Simulation summary

| compound | symmetry | case | method | volume per atom [Å³/atom] | experimental value |
|---|---|---|---|---|---|
| Na5LiS6 | Amm2 | +0.8% (010) biaxial strain | GGA-PBEsol | 21.3 | - |
| PbGeSi2O8 | C2/m | - | r²SCAN | 9.6 | - |
| Pb2Cd3ZnSe6 | P4/mmm | at a pressure of 2 GPa | GGA-PBEsol | 23.1 | - |
| WMoO6 | P4cc | -0.5% biaxial strain in the (100) plane | GGA-PBEsol | 13.4 | - |
| Ag6ZnSi | Pmm2 | +2.25% (001) biaxial strain | GGA-PBE | 17.5 | - |
| LaYSc2O6 | Pm | - | GGA-PBE | 13.9 | - |
| Ta2S5 | P2/m | - | GGA-PBE | 24.8 | - |
| WCrS4 | P-6m2 | - | rev-vdW-DF2 | 17.0 | - |
| MgI2 (magnesium iodide) | R-3m | -2.4% (0001) biaxial strain | PBE+D3(BJ) | 32.4 | unstrained MgI2 (P-3m1): volume 34.18 Å³/atom (150 K, diffraction) |
| WMo | R3 | -1.2% biaxial strain in the (10-10) plane | MACE-MPA-0 (machine-learned potential) | 15.9 | - |
| fcc copper | - | - | r²SCAN | 11.5 | volume 11.81 Å³/atom (diffraction) |
| Pb2ZrTiO6 (PZT 50/50) | I4mm | - | vdW-DF-cx | 13.3 | - |
| La4PdZnO8 | C2/m | - | GGA-PBE | 15.6 | - |
| Pb4SnSeTe4 | R3m | - | GFN1-xTB (tight binding) | 28.3 | - |
| BAlN2 | C2 | - | PET-OMat-S (machine-learned potential) | 9.1 | - |
| GeSi5 | Imm2 | at a pressure of 4 GPa | GGA-PBEsol | 19.6 | - |